Formula & Symmetry & Case & Functional & Result & expt. \\
\hline
PbSiC2 & P-4m2 & In substituting for Si, 1 in 8 & PBE & lattice constant a 3.428 Å; lattice constant c 4.950 Å; mean distance from the doped site to its 4 nearest neighbours 2.251 Å; change in volume per atom 3.209 % & - \\
TiSc$_{3}$N$_{4}$ & Pm$\bar{3}$m, No. 221 & - & PBEsol & lattice constant a 4.392 Å & - \\
titania & P3$_{1}$21, No. 152 & fluorine at the oxygen position (FO), 1 in 18 & r2SCAN & lattice constant a 5.734 Å; lattice constant c 6.292 Å; mean distance from the doped site to its 2 nearest neighbours 1.941 Å; change in volume per atom 0.917 % & - \\
MoSiC2 & P63mc & - & PBE & lattice constant a 3.112 Å; lattice constant c 11.20 Å & - \\
L12 Ni$_{3}$Mn & Pm$\bar{3}$m, No. 221 & - & PBEsol & lattice constant a 3.505 Å; density 8.911 g/cm³; mean distance to the nearest neighbour 2.478 Å; shortest distance between two atoms 2.478 Å & a = 3.58 Å (cP4) \\
Al$_{2}$In$_{3}$As$_{3}$Sb$_{2}$ & Cm, No. 8 & - & PBE & lattice constant a 7.586 Å; lattice constant b 4.380 Å; lattice constant c 18.11 Å & - \\
MnNiP & P-62m & Se substituting for P (next to 3 Mn and 6 Ni), 16.7% Se & PBEsol & lattice constant a 5.827 Å; lattice constant c 3.439 Å; mean distance from the doped site to its 9 nearest neighbours 2.353 Å; change in volume per atom 2.625 % & - \\
metallic rhodium & P6$_{3}$/mmc, No. 194 & - & PBEsol & lattice constant a 2.676 Å; lattice constant c 8.727 Å & - \\
AlGaPSb & R3m, No. 160 & oxygen at the phosphorus position (OP), 1 in 7 & PBEsol & lattice constant a 4.156 Å; lattice constant c 19.81 Å; mean distance from the doped site to its 4 nearest neighbours 2.570 Å; change in volume per atom 0.825 % & - \\
ReTiSi & P$\bar{6}$2m, No. 189 & - & PBEsol & lattice constant a 6.758 Å; lattice constant c 3.206 Å; density 10.30 g/cm³; mean distance to the nearest neighbour 2.494 Å; shortest distance between two atoms 2.392 Å & a = 6.787, c = 3.223 Å \\
wolframite-type manganese(II) tungstate & - & - & PBEsol & lattice constant a 4.733 Å; lattice constant b 5.713 Å; lattice constant c 4.982 Å & a = 4.823, b = 5.753, c = 4.992 Å (monoclinic wolframite, 1.5 K, diffraction, on the paper's own axes) \\
InAlB4N6 & Cm & - & PBEsol & lattice constant a 10.64 Å; lattice constant b 2.761 Å; lattice constant c 6.666 Å & - \\
D022 niobium trialuminide & I4/mmm, No. 139 & gallium at the aluminum position (GaAl) (site 2 of 2), 1 in 27 & r2SCAN & lattice constant a 3.828 Å; lattice constant c 8.570 Å; mean distance from the doped site to its 12 nearest neighbours 2.820 Å; change in volume per atom -0.098 % & - \\
Cd$_{2}$SSe & P3m1, No. 156 & - & PBEsol & lattice constant a 4.216 Å; lattice constant c 6.883 Å & - \\
calcite-type AlBO3 & R-3c & Zn substituting for Al, 1 in 8 & r2SCAN & lattice constant a 4.489 Å; lattice constant c 13.89 Å; mean distance from the doped site to its 6 nearest neighbours 2.052 Å; change in volume per atom 2.092 % & - \\
beryllium dibromide & Ibam, No. 72 & - & r²SCAN+D3(BJ) & lattice constant a 5.512 Å; lattice constant b 10.40 Å; lattice constant c 5.526 Å & a = 5.569, b = 10.405, c = 5.543 Å (diffraction, on the paper's own axes) \\
Ga$_{3}$InS$_{4}$ & P3m1, No. 156 & iodine at the sulfur position (IS) (site 3 of 4), 1 in 16 & r²SCAN+D3(BJ) & lattice constant a 3.638 Å; lattice constant c 16.36 Å; mean distance from the doped site to its 3 nearest neighbours 2.994 Å; change in volume per atom 3.144 % & - \\
AlB2-type niobium diboride & P6/mmm, No. 191 & carbon at the boron position (CB), under +1.2% of biaxial strain in the (0001) plane, 25% C & PBEsol & lattice constant a 3.133 Å; lattice constant c 3.262 Å; mean distance from the doped site to its 3 nearest neighbours 1.809 Å; change in volume per atom 0.235 % & - \\
Na4AgCl5 & C2/m & Se substituting for Cl (site 3 of 3), 1 in 15 & r2SCAN & lattice constant a 6.810 Å; lattice constant b 19.77 Å; lattice constant c 3.978 Å; mean distance from the doped site to its 6 nearest neighbours 2.783 Å; change in volume per atom 0.381 % & - \\
GeSiO$_{4}$ & P2$_{1}$/c, No. 14 & - & PBEsol & lattice constant a 5.133 Å; lattice constant b 4.333 Å; lattice constant c 5.135 Å & - \\
Ti$_{2}$SeS & Pmm2, No. 25 & phosphorus at the sulfur position (PS), under +1.2% of biaxial strain in the (010) plane ({11-20} on the underlying hexagonal axes), 1 in 8 & LDA & lattice constant a 3.243 Å; lattice constant b 3.284 Å; lattice constant c 5.748 Å; mean distance from the doped site to its 6 nearest neighbours 2.468 Å; change in volume per atom 0.227 % & - \\
NiO & R-3m & Cu substituting for Ni, 1 in 14 & PBEsol & lattice constant a 2.924 Å; lattice constant c 7.105 Å; mean distance from the doped site to its 6 nearest neighbours 2.119 Å; change in volume per atom 0.290 % & - \\
C1b MnNiSb & - & gallium at the antimony position (GaSb), 1 in 8 & PBEsol & lattice constant a 5.776 Å; mean distance from the doped site to its 4 nearest neighbours 2.476 Å; change in volume per atom -2.279 % & - \\
PtZrSi$_{2}$ & Pmn2$_{1}$, No. 31 & - & PBE & lattice constant a 4.097 Å; lattice constant b 5.821 Å; lattice constant c 5.347 Å; density 8.919 g/cm³; mean distance to the nearest neighbour 2.595 Å; mean distance from Si to its 10 nearest neighbours 2.687 Å & - \\